orthorhombic tin(IV) selenide [Fdd2, #43]
functional: PBE0
calculated band gap: 2.67 eV
lab value: SnSe2 (1T layered hexagonal (trigonal), P-3m1): band gap 1.0 eV (optical absorption)

RuAl2 [I4/mmm], (110) surface, 17.8 Å film
functional: HSE06
work function: 4.39 eV

tetragonal GeSiO4 [P-42_1m, #113], (001) surface, 5.6 Å thick
functional: PBEsol
ionization energy: 8.06 eV

orthorhombic In2AlPSb2 [Imm2, #44], (010) surface, 4.4 Å thick
functional: HSE06
electron affinity: 3.65 eV